{"formula": "SnS2", "sg": "I-42d, no. 122", "xc": "HSE06@PBE", "calculated energy band gap [eV]": 2.55, "measured": "SnS2 (P-3m1): band gap = 2.34 eV (indirect absorption edge at 5-300 K)"}
{"formula": "HfZr2TiO8", "sg": "I-42m, no. 121", "case": "+3% uniaxial strain along [100]", "xc": "GW (G0W0@PBE)", "calculated energy band gap [eV]": 5.22}
{"formula": "SnO", "sg": "Pmn2_1, no. 31", "case": "-3% biaxial strain in the (010) plane, other dimensions held", "xc": "HSE03", "calculated energy band gap [eV]": 1.82, "measured": "unstrained SnO (P4/nmm): band gap = 0.7 eV"}
{"formula": "Zn4TeSSe2", "sg": "P3m1", "case": "+2% biaxial strain in the (0001) plane", "xc": "HSE06@PBE", "calculated energy band gap [eV]": 1.26}
{"formula": "Ru2IrNiSi8", "sg": "R3m, no. 160", "case": "at 20 GPa", "xc": "vdW-DF-cx", "calculated energy band gap [eV]": 0.00}
{"formula": "trigonal K2GeF6", "case": "+0.5% uniaxial strain along [0001]", "xc": "DFT (PBE)", "calculated energy band gap [eV]": 6.12}
{"formula": "S", "sg": "P3_121, no. 152", "xc": "hybrid DFT (HSE06)", "calculated energy band gap [eV]": 2.97, "measured": "S (Fddd): band gap = 2.6 eV (300 K)"}
{"formula": "B2NP", "sg": "P3m1, no. 156", "xc": "DFT (PBEsol)", "remark": "doubtful: the gap is so narrow that the bands may be crossed or inverted", "calculated energy band gap [eV]": 0.10}